Calculated properties

compound  symmetry  functional  K0 [GPa]  experiment
Heusler Cu2MnIn  -  r²SCAN  112  -
NiSO4  Cmcm  r²SCAN+U+rVV10  99  -
lanthanum silver telluride LaAg8Te6  R-3  r²SCAN+rVV10  33  -
zinc indium oxide Zn2In2O5  R3m  r²SCAN  154  -
Ba8Zn7Tc(CO3)8F16  Pm  r²SCAN  70  -
CrGa2 intermetallic  P4/mmm  r²SCAN  73  -
PtTa11N12  R32  r²SCAN  341  -
neodymium bismuth telluride Nd3BiTe2  Cmmm  r²SCAN+rVV10  62  -
DySnSbO6  P312  r²SCAN  160  -
NiTeO3  Pnma  r²SCAN+U  114  -
KNF5  P-1  r²SCAN  8  -
gallium bismuth antimonide Ga2BiSb  I-42d  r²SCAN  47  -
manganese iron tungsten oxide Mn2FeWO6  P1  r²SCAN+U  149  -
inverse perovskite LiSrH3  Pm-3m  r²SCAN  44  -
indium vanadium oxide InVO4  Cmcm  r²SCAN+U  87  bulk modulus = 69 GPa (powder, synchrotron X-ray diffraction in a diamond-anvil cell)
L10 PtZn  -  r²SCAN+rVV10  207  -